Simulation summary

Calculations on Al3Zn4CuLa2 [P-4m2, tetragonal] with PET-OMat-S (machine-learned potential) yield a shear modulus (Hill average) of 34.37 GPa, a Young's modulus (Hill average) of 88.87 GPa, an elastic constant C11 of 125.6 GPa, an elastic constant C12 of 32.13 GPa, an elastic constant C13 of 56.15 GPa and an elastic constant C33 of 102.9 GPa. With DFT-PBEsol, we obtain for a (100) slab of CdBa2Sb2 [Cmc21, orthorhombic] (7.3 Å thick film) a surface energy of 0.72 J/m2. With MVS, we obtain for substitutional aluminum on the nickel site (AlNi) in BiNiAu [F-43m, cubic] (substituted fraction x = 1/8) (remark: doubtful) a density of states within about 0.4 eV of the Fermi level of 0.495 states/eV per atom. Calculations on Sn3RuSr [I4mm, tetragonal] with TM yield a density of states within about 0.2 eV of the Fermi level of 0.720 states/eV per atom. With MN15, we obtain for substitutional selenium on the chlorine site (SeCl) (1-fold site) in diaboleite (H4Pb2CuO4Cl2) (substituted fraction x = 1/4) a theoretical gap between filled and empty levels of 2.686 eV, a net spin moment of the cell of 3 μB and a largest spin moment on one atom of 0.739 μB. With DFT-HSE06, we obtain for substitutional nickel on the lithium site (NiLi) in antifluorite lithium oxide (substituted fraction x = 1/32) (remark: doubtful) a theoretical widest gap near the Fermi level of 2.248 eV. When undoped Li2O (Fm-3m) is measured, the optical gap is 6.6 eV (optical absorption). With BEEF-vdW, we obtain for La5InSe4 [I4/m] (remark: doubtful: it includes the strain energy of another functional's geometry) a formation energy of -1.65 eV/atom. With DFT-r2SCAN, we obtain for Ti3Ir4In [P4/mmm] a lattice constant a of 4.149 Å and a lattice constant c of 7.116 Å. Calculations on wolframite-type magnesium molybdate with DFT-HSE06 yield a theoretical widest gap near the Fermi level of 3.950 eV and a theoretical gap between filled and empty levels of 3.950 eV. In the lab, MgMoO4 (C2/m) shows an optical gap of 4.97 eV (the energy at which the edge's Urbach tails converge, from 100 to 500 K, by optical absorption, on a single crystal). Calculations on the (010) surface of CsSnSb [C2/m] (8.9 Å film) with DFT-r2SCAN yield an electron affinity of 3.11 eV. With DFT-r2SCAN, we obtain for a (100) slab of Al2Zn2Ca [I4/mmm, tetragonal] (4.1 Å thick film) a density of states within about 0.2 eV of the Fermi level of 0.637 states/eV per atom. With MGGAC, we obtain for a (101) slab of ZnCo2Sc3 [P4/mmm, tetragonal] (5.9 Å thick film) a density of states within about 0.2 eV of the Fermi level of 0.460 states/eV per atom, a spin polarisation near the Fermi level of 1.57 % and a largest spin moment on one atom of 1.357 μB. With PET-OMAD-S (machine-learned potential), we obtain for IrNb8 [Fmmm, orthorhombic] a lowest optical phonon at the zone centre (negative if imaginary) of 104.6 cm⁻¹. With PET-OMat-S (machine-learned potential), we obtain for a neutral mercury self-interstitial (Hg_i) in RhHgF6 [R-3, rhombohedral] (32-atom host supercell, chemical potentials taken from the elemental phases) a formation energy of -0.42 eV. With DFT-PBEsol, we obtain for WTiSiGe3 [C2] a bulk modulus of 161 GPa. With MVS, we obtain for a (11-20) slab of AlSiCN [P3m1, trigonal] (9.3 Å thick film) an ionization energy of 5.59 eV. With HSE03, we obtain for Cd6Se5Te [Pm] a theoretical widest gap near the Fermi level of 1.013 eV and a theoretical gap between filled and empty levels of 1.013 eV. Calculations on VMn2S4 [C2/m, monoclinic] with DFT-PBEsol yield a lowest optical phonon at the zone centre (negative if imaginary) of 133.9 cm⁻¹. With DFT-r2SCAN, we obtain for Al4Pd4Ca3 [I-42m, tetragonal] a lattice constant a of 7.717 Å and a lattice constant c of 7.716 Å. Calculations on Zn substituting for Ru in RuB [P-6m2] (12.5% Zn) with DFT-r2SCAN yield a lattice constant a of 2.887 Å, a lattice constant c of 2.819 Å, a mean distance from the doped site to its 6 nearest neighbours of 2.271 Å and a change in volume per atom of 1.201 %. Calculations on In2PdIrMg4 [P-6m2, hexagonal] with DFT-HSE06 yield a density of states within about 0.2 eV of the Fermi level of 0.422 states/eV per atom. Calculations on the (001) surface of MgLa2 [Cmcm] (14.3 Å film) with vdW-DF yield a theoretical band gap of 0.00 eV. Calculations on Ga7Cu5Sc [C2, monoclinic] with DFT-HSE06 yield a density of states within about 0.4 eV of the Fermi level of 0.215 states/eV per atom. With HISS, we obtain for a (100) slab of AuFrI2Cl [I4/mmm, tetragonal] (12.2 Å thick film) an electron affinity of 4.92 eV.